How well do first-principles methods describe Pt(NH3)2Cl2 (P4/mnc)?

Volume: calculated: r2SCAN+rVV10 11.51 Å³/atom | expt.: 11.83 Å³/atom (293 K, diffraction)